Computed values

With vdW-DF-C09, we obtain for CoFeO₂ (P3m1, trigonal) (+1.5% uniaxial strain along [0001], other dimensions held) a net magnetization of 1.70 Bohr magnetons per atom.

Calculations on Co₃Ge₂ (P-6m2, hexagonal) (+1.5% uniaxial strain along [0001]) with GGA-PBE yield a net magnetization of 0.40 Bohr magnetons per atom.

With r²SCAN, we obtain for MoCo9 (P-6m2) (+1.6% biaxial strain in the (0001) plane) a net magnetization of 1.55 Bohr magnetons per atom.

With GGA-PBEsol, we obtain for Sr2Cu3O4Cl2 (I4/mmm) (remark: doubtful) a net magnetization of 0.08 Bohr magnetons per atom.

With optB86b-vdW, we obtain for MnCo2Pd (P4mm) a net magnetization of 1.83 Bohr magnetons per atom.

Calculations on Mo₂SSe₇V₂ (P3m1, trigonal) with r2SCAN+rVV10 yield a net magnetization of 0.16 Bohr magnetons per atom.

With r2SCAN+rVV10, we obtain for Mn3Ni2Si (Fd-3m) (+1.5% biaxial strain in the (001) plane, other dimensions held) a net magnetization of 1.95 Bohr magnetons per atom.

With GGA-PBE, we obtain for Ba₃O₉TaTi₂ (P4/mmm, tetragonal) (-1.5% uniaxial strain along [100]) a net magnetization of 0.03 Bohr magnetons per atom.

In the lab, SrRuO3 (Pnma) shows a saturation moment per atom of 0.32 μB. With vdW-DF-C09, we obtain for SrRuO3 (Imma) a net magnetization of 0.34 Bohr magnetons per atom.

Measurements on unstrained Fe0.5Ni0.5 (alloy, Fm-3m) find a saturation moment per atom of 1.69 μB (experimental value quoted from Swartzendruber et al.). With GGA-PBE, we obtain for NiFe (P4/nmm) (-2% biaxial strain in the (110) plane) a net magnetization of 1.60 Bohr magnetons per atom.

Calculations on VC (vanadium(IV) carbide) (P-6m2, hexagonal) with TPSS yield a net magnetization of 0.34 Bohr magnetons per atom.

Calculations on O₆Pb₂SbV (Pmm2, orthorhombic) (-0.5% uniaxial strain along [010]) with GGA-PBEsol yield a net magnetization of 0.12 Bohr magnetons per atom.

With r²SCAN, we obtain for Fe₂NiPt (P2/m, monoclinic) a net magnetization of 1.76 Bohr magnetons per atom.

With GGA-PBE, we obtain for ReS₃SeW (P3m1, trigonal) a net magnetization of 0.09 Bohr magnetons per atom.

As measured, FePd (alloy, Fm-3m) has a saturation moment per atom of 1.685 μB (magnetic induction). Calculations on FePd (iron palladium) (R-3m, rhombohedral) with AM05 yield a net magnetization of 1.58 Bohr magnetons per atom.

Calculations on Ni₂Ge (dinickel germanide) (P6₃/mmc, hexagonal) (on the lattice of Ni2Si) with PW91 yield a net magnetization of 0.00 Bohr magnetons per atom.

In experiments on Fe3Sn (P63/mmc), the saturation moment per atom is 1.7 μB (single crystal, 2 K, SQUID magnetometry). Calculations on hexagonal Fe₃Sn with GGA-PBE yield a net magnetization of 1.72 Bohr magnetons per atom.

With GGA-PBEsol, we obtain for Fe₅Mn (P2/m, monoclinic) (+1% biaxial strain in the (010) plane, other dimensions held) a net magnetization of 1.90 Bohr magnetons per atom.

Calculations on CrMoC (P3m1) (on the lattice of HfMoC) with GGA-PBEsol yield a net magnetization of 0.39 Bohr magnetons per atom.

Calculations on Cr₄CuO₈Zn (F-43m, cubic) with r²SCAN yield a net magnetization of 0.79 Bohr magnetons per atom.

Calculations on Co3O4 (Fd-3m) (+1.8% shear strain between [001] and [110]) with GGA-PBE yield a net magnetization of 0.00 Bohr magnetons per atom.

With DFT-LDA, we obtain for MnO₄Ti (Cmmm, orthorhombic) (+2.4% biaxial strain in the (100) plane, other dimensions held) a net magnetization of 0.00 Bohr magnetons per atom.

Calculations on MnFeNi2 (I-4m2) (-1.5% uniaxial strain along [100]) with GGA-PBEsol (remark: not the ground state; doubtful: the cells may be in different spin or electronic states, so their differences needn't come from the stated change) yield a net magnetization of 1.76 Bohr magnetons per atom.

With rVV10, we obtain for Mn2CoNi (Pmmm) (at 4 GPa) a net magnetization of 0.05 Bohr magnetons per atom.